Calculated properties

V3Rh3Pt2 intermetallic (Pmmm, orthorhombic) by r²SCAN -> Pt-site Vzz -4.75 ×10²¹ V/m², asymmetry parameter of the electric field gradient at Pt 0.69
lithium chromium tungsten oxide (LiCrW2O8) (C2/c, monoclinic) by r2SCAN + SOC -> magnetocrystalline anisotropy K 0.051 MJ/m³, E_MCA 0.041 meV per magnetic atom
Hf4CoPt intermetallic (I422, tetragonal) by r²SCAN -> Pt-site Vzz -10.6 ×10²¹ V/m², asymmetry parameter of the electric field gradient at Pt 0.04
magnesium zirconium nitride (Mg4ZrN4) (P-1, triclinic), Zr self-interstitial by r2SCAN with HSE06 band edges (remark: further charges may be stable) -> (+1/0) defect level above the top of the valence band 2.38 eV, (+1/0) defect level below the bottom of the conduction band 0.03 eV
ScPt4Zn3 intermetallic (I4/mmm, tetragonal) by r²SCAN -> Pt-site Vzz 16.8 ×10²¹ V/m², asymmetry parameter of the electric field gradient at Pt 0.06
SrIrInSn (R3m), 193Ir Mössbauer spectrum by r²SCAN -> Mössbauer quadrupole splitting of iridium 2.83 mm/s, Ir-site Vzz 18.3 ×10²¹ V/m², asymmetry parameter of the electric field gradient at Ir 0.00
AuSe6Cl2 (P-1) by r2SCAN+rVV10 -> Au-site Vzz 20.5 ×10²¹ V/m², asymmetry parameter of the electric field gradient at Au 0.12, magnitude of the Au quadrupole coupling constant 272 MHz, position of the highest-frequency peak in the gold NQR spectrum 136 MHz
silver tungsten oxide (Ag2WO4) (Pnn2, orthorhombic), at the r2SCAN geometry by G0W0 from r2SCAN, plus r2SCAN's shift by spin-orbit coupling -> calculated band gap Eg 3.2 eV [experiment: optical gap = 3.22 eV (at an unstated temperature, on a commercial sample)]
Y3IrAg2In3 (P-62m), 193Ir Mössbauer spectrum by r²SCAN -> Mössbauer quadrupole splitting of iridium 2.18 mm/s, Ir-site Vzz 14.1 ×10²¹ V/m², asymmetry parameter of the electric field gradient at Ir 0.00
barium yttrium oxide (Ba2Y2O5) (C2/m, monoclinic), Y antisite on the Ba site, at the chemical potential limit most favorable to the defect by r2SCAN with HSE06 band edges (remark: further charges may be stable) -> formation energy with the Fermi level at midgap -0.58 eV
AuSnAsTe3 (P21/m) by r2SCAN+rVV10 -> Au-site Vzz -12.6 ×10²¹ V/m², asymmetry parameter of the electric field gradient at Au 0.52, magnitude of the Au quadrupole coupling constant 167 MHz, position of the highest-frequency peak in the gold NQR spectrum 86.9 MHz
AuAsTeO6 (P-31c) by r²SCAN -> Au-site Vzz -7.41 ×10²¹ V/m², asymmetry parameter of the electric field gradient at Au 0.00, magnitude of the Au quadrupole coupling constant 98.0 MHz, position of the highest-frequency peak in the gold NQR spectrum 49.0 MHz